compound	space group	system	method	remark	result	experiment
trigonal WVS2Se2	P3m1	-	PBE+D3(BJ)	-	ΔEf -0.79 eV atom⁻¹	-
cubic zinc sulfide	-	-	MACE-MPA-0+D3(BJ) (machine-learned potential)	without LO-TO splitting	maximum zone-center phonon frequency (no LO-TO splitting) 272 1/cm	highest zone-centre phonon = 277.5 cm⁻¹ (16 K, Raman scattering)
NaAu	Fd-3m	on the lattice of NaIn	PET-OMat-S (machine-learned potential)	-	lowest Γ-point phonon frequency excluding acoustic modes (imaginary reported as negative) -33.80 1/cm	-
tetragonal In5Ga3N8	P-4	-	DFT-PBE	doubtful: the gap is so narrow that the bands may be crossed or inverted	theoretical energy band gap 0.08 eV	-
trigonal Pb2Si3C5	P3m1	-	optB88-vdW	-	cell volume per atom 13.5 Å³ per atom	-
WMo3N4	P2/m	-	PET-MAD-S 1.6 (machine-learned potential)	-	ΔEf -0.47 eV atom⁻¹	-
PdPt2NiSi4	Pm	at 2 GPa	LAK	-	electronic DOS in a window of about ±0.2 eV centered on the Fermi energy 0.252 states/eV per atom	-
tetragonal TiNbN2	P4/mmm	on the lattice of ZrNbN2	DFT-PBEsol	doubtful	mean Fermi velocity ⟨vF⟩ 6.757 10⁵ m/s	-
trigonal HfSi3O8	P3	-	DFT-PBE	-	direction-averaged optical dielectric constant 2.251; orientationally averaged refractive index in the long-wavelength limit 1.500; birefringence Δn (ne − no) 0.004	-
monoclinic MgCdZn2Te4	Pm	-	DFT-HSE06	-	theoretical min. direct gap 2.001 eV	-
rhombohedral In4GaAl2P7	R3m	-	DFT-PBE	-	cell volume per atom 24.4 Å³ per atom	-
Ba2InNbO6	P4/mmm	+0.5% biaxial strain in the (001) plane	vdW-DF2	-	average electron effective mass 0.47 m₀	-
rhombohedral Sb	R-3m	+2% biaxial strain in the (0001) plane	SevenNet-0 (machine-learned potential)	-	lowest Γ-point phonon frequency excluding acoustic modes (imaginary reported as negative) 88.10 1/cm	-
La3Co2	R-3	on the lattice of La3Ir2	SCAN	-	electronic DOS in a window of about ±0.4 eV centered on the Fermi energy 0.974 states/eV per atom	-
tetragonal TiCo2Al	P4/mmm	-1.5% uniaxial strain along [001]	SevenNet-0 (machine-learned potential)	-	energy relative to the unstrained structure 0.646 meV atom⁻¹; applied uniaxial stress (σ > 0 for tension) -1.070 GPa	-
orthorhombic TaNbO4	Cmmm	-	DFT (LDA)	doubtful: it includes the strain energy of another functional's geometry	ΔEf -2.94 eV atom⁻¹	-
MnFePt6	P4/mmm	-	DFT-PBE	-	a-axis length 3.916 angstrom; c-axis lattice parameter 7.847 angstrom; mass per unit volume 17.68 g/cc; average distance from each atom to its closest neighbor 2.759 angstrom	-
trigonal SnSSe	P3m1	P3m1 order with 10% unlike pairs	HSEsol	-	theoretical energy band gap 1.23 eV	SnSSe (alloy, P-3m1): band gap = 1.59 eV (nanostructure, diffuse reflectance)
tetragonal CuSn2ZnO4	P4mm	-	rVV10	-	cell volume per atom 15.4 Å³ per atom	-
hexagonal WMoSe2Te2	P-6m2	-	PBE+D3(BJ)	without LO-TO splitting	maximum zone-center phonon frequency (no LO-TO splitting) 336 1/cm	-
Fe2AsI	-	atomically thin sheet, +0.5% uniaxial strain in its plane, at right angles to a shortest lattice vector	rVV10	doubtful	work function 5.25 eV	-
hexagonal boron antimonide	P6_3/mmc	-	DFT (LDA)	-	cell volume per atom 22.2 Å³ per atom	-
monoclinic Ti4W3IrSi8	Pm	-	DFT-PBEsol	-	a-axis length 5.957 angstrom; lattice constant b 3.966 angstrom; c-axis lattice parameter 9.565 angstrom; mass per unit volume 8.525 g/cc; average distance from each atom to its closest neighbor 2.484 angstrom; conventional unit cell angle β 90.90 deg	-
rhombohedral carbon	R-3	-	Tersoff (force field)	doubtful	cell volume per atom 5.5 Å³ per atom	C (Fd-3m): volume = 5.67 Å³/atom (303 K, diffraction)
rhombohedral BiAlSe3	R3c	-	PBE+D3(BJ)	-	ΔEf -0.52 eV atom⁻¹	-
B2 PtMn	Pm-3m	-	SevenNet-l3i5 (machine-learned potential)	not the ground state	ΔE relative to P4/mmm 6.87 meV atom⁻¹	-
orthorhombic AlB3As4	Pmm2	at 1.5 GPa	DFT (LDA)	-	cell volume per atom 18.0 Å³ per atom	-
geikielite (MgTiO3)	R-3	-	r2SCAN+D3(BJ)	-	elastic stiffness constant C33 288.2 GPa; elastic stiffness constant C44 89.49 GPa; Poisson's ratio (Voigt–Reuss–Hill average) 0.274; speed of sound (longitudinal, polycrystalline) 8.923 km s⁻¹; transverse sound velocity vt of the polycrystalline aggregate 4.975 km s⁻¹; θD from the mean sound velocity 762.5 K	longitudinal speed of sound = 8.38 km/s (ilmenite structure, polycrystal), transverse speed of sound = 4.49 km/s (ilmenite structure, polycrystal), Debye temperature = 687 K (from elastic constants, from the density and sound velocities measured by Liebermann)
monoclinic W2Mo2S7Se	Cm	+0.5% uniaxial strain along [001]	PBE+D3(BJ)	-	energy relative to the unstrained structure 0.247 meV atom⁻¹; applied uniaxial stress (σ > 0 for tension) 1.089 GPa	-
orthorhombic PdAuPb8	C222	-	DFT-PBE	doubtful	electronic DOS in a window of about ±0.2 eV centered on the Fermi energy 0.559 states/eV per atom	-
trigonal GeTa4C4Sn	P3m1	-	WC	-	electronic DOS in a window of about ±0.2 eV centered on the Fermi energy 0.294 states/eV per atom	-
tetragonal cadmium ferrite	I4_1/amd	-	MACE-MPA-0 (machine-learned potential)	doubtful; without LO-TO splitting	maximum zone-center phonon frequency (no LO-TO splitting) 606 1/cm	CdFe2O4 (Fd-3m): highest zone-centre phonon = 644 cm⁻¹ (powder, Raman)